Computed values

trigonal Al4 As3 In2 P3 (space group P3m1), -2% biaxial strain in the (0001) plane; GGA-PBEsol; lowest Γ-point phonon frequency excluding acoustic modes (imaginary reported as negative): 32.79 cm-1
orthorhombic Au2 Ca1 S4 Si1 (space group Pmn21); PET-MAD-S 1.6 (machine-learned potential); VRH shear modulus G: 8.65 GPa; E_Hill: 23.56 GPa; isotropic Poisson ratio (VRH): 0.362; isotropic aggregate VP: 2.756 km s⁻¹; polycrystalline transverse sound velocity: 1.283 km s⁻¹; Debye temperature (elastic): 150.6 K
alpha-SnO (space group P4/nmm); DFT-LDA; volume: 16.5 Å³/atom; vs measured: volume 17.48 Å³/atom (diffraction)
tetragonal Hf2 O1 Ti2 (space group P4/mmm); MGGAC; electronic density of states near the Fermi level (within about 0.2 eV): 0.644 states/eV per atom
trigonal ordered YIn1.5Ga1.5N4 (space group P3m1); GGA-PBEsol; bulk elastic modulus: 139 GPa
monoclinic Cl2 F1 O1 P1 (space group P21/c), at 8 GPa; HSE06+D3(BJ); theoretical minimum direct band gap: 7.325 eV
tetragonal ordered In0.8Ga0.2P (space group I-4); PET-MAD-S 1.6 (machine-learned potential) (remark: without LO-TO splitting); highest phonon wavenumber at q = 0 (without LO–TO splitting): 346 cm-1
monoclinic Cr1 Na1 S4 Ti1 (space group Cm), at 2.5 GPa; MACE-MPA-0 (machine-learned potential); volume: 19.5 Å³/atom
spinel Mg2SiO4, +3% biaxial strain in the (110) plane, other dimensions held; r2SCAN meta-GGA; lowest Γ-point phonon frequency excluding acoustic modes (imaginary reported as negative): 175.9 cm-1; average electronic part of the relative permittivity: 2.932; directionally averaged long-wavelength refractive index: 1.712; vs measured: unstrained Mg2SiO4 (orthorhombic, Pnma): refractive index 1.65 (at 589 nm)
Zn2Sn2PAs3 (space group C2); HSE06 hybrid DFT; volume: 24.8 Å³/atom
tetragonal ordered TiTa0.5Nb0.5N2 (space group I4/mmm); HISS+SOC; volume: 9.9 Å³/atom
tetragonal ordered ZnS0.5Te0.5 (space group I-42d); GGA-PBEsol; frequency of the highest optical mode at Γ in the computed cell: 301.9 cm-1
tetragonal Ge2 La1 Ni1 Zn1 (space group I-4m2); SCAN+rVV10; theoretical E_gap: 0.00 eV
monoclinic K1 La1 Rb1 Te4 Y1 (space group P2/m); PET-OMat-S (machine-learned potential); lowest Γ-point phonon frequency excluding acoustic modes (imaginary reported as negative): 43.48 cm-1
rhombohedral ordered Mg0.2Cd0.2Zn0.6Te (space group R3m); SevenNet-0 (machine-learned potential); lowest Γ-point phonon frequency excluding acoustic modes (imaginary reported as negative): 21.97 cm-1
orthorhombic Ca3 O1 Si1 (space group Imma); GGA-PBEsol (remark: without LO-TO splitting); highest phonon wavenumber at q = 0 (without LO–TO splitting): 388 cm-1
Cs2TlCl5 (space group I4mm); GGA-PBEsol; single-crystal elastic constant C13: 8.42 GPa; single-crystal elastic constant C33: 14.25 GPa; single-crystal elastic constant C44: 1.65 GPa; isotropic aggregate VP: 1.897 km s⁻¹
rhombohedral Ca1 Cl1 S1 Tl1 (space group R3m); RPA@r²SCAN; E_form: -1.82 eV/atom
Zr3S3Se2Te (space group Cm), -0.75% biaxial strain in the (001) plane; DFT-LDA; electronic density of states near the Fermi level (within about 0.2 eV): 0.135 states/eV per atom
tetragonal Fe1 In1 Rh2 (space group P4/mmm), -3% uniaxial strain along [100]; r2SCAN meta-GGA; electronic density of states near the Fermi level (within about 0.2 eV): 0.439 states/eV per atom; avg. Fermi velocity vF: 4.262 10⁵ m/s; spin polarization ratio near the Fermi energy: -28.82 %; largest single-site spin moment (m_max): 3.468 μ_B; strain-induced change in total energy: 2.169 meV atom⁻¹; uniaxial normal stress (compression negative): -3.301 GPa
cubic Mg1 Pd1 Rh1 Zn1 (space group F-43m); DFT-LDA; single-crystal elastic constant C44: 96.48 GPa; isotropic Poisson ratio (VRH): 0.307; isotropic aggregate VP: 5.364 km s⁻¹; polycrystalline transverse sound velocity: 2.832 km s⁻¹; Debye temperature (elastic): 395.3 K
tetragonal C2 N1 Zr3 (space group I4/mmm); r²SCAN-L; volume: 12.7 Å³/atom
BaAs3 (space group C2/m); r2SCAN meta-GGA; E_form: -0.79 eV/atom
cubic Cl6 Cs2 Ir1 Li1 (space group Fm-3m); PET-MAD-S 1.6 (machine-learned potential); volume: 25.7 Å³/atom
triclinic I4 O1 W1 (space group P-1); vdW-DF2; volume: 35.3 Å³/atom
orthorhombic Mg1 S1 Se2 Zn2 (space group Cmc21); SCAN (remark: doubtful: it includes the strain energy of another functional's geometry); E_form: -1.06 eV/atom
tetragonal Ag2 Cu2 Zn1 (space group I4/mmm), on the lattice of Pd2Ag2Zn; r2SCAN meta-GGA (remark: without LO-TO splitting); highest phonon wavenumber at q = 0 (without LO–TO splitting): 175 cm-1
tetragonal Al2 S4 Sr1 (space group I422), +0.8% biaxial strain in the (110) plane; HSE06 hybrid DFT (remark: without LO-TO splitting); highest phonon wavenumber at q = 0 (without LO–TO splitting): 514 cm-1
orthorhombic Ge5 Sn1 (space group Imm2), +3% biaxial strain in the (010) plane; HSE06 hybrid DFT; volume: 26.0 Å³/atom
ZnPbF6 (space group R-3), +2% uniaxial strain along [1-100]; GGA-PBEsol (remark: without LO-TO splitting); highest phonon wavenumber at q = 0 (without LO–TO splitting): 523 cm-1
hexagonal Al2 Cu3 Y1 (space group P6/mmm); DFT-LDA; volume: 15.0 Å³/atom
2H-WS2 (space group P63/mmc), at 3 GPa; DFT-LDA; volume: 16.4 Å³/atom; vs measured: WS2 (P63/mmc) at ambient pressure: volume 17.68 Å³/atom (diffraction)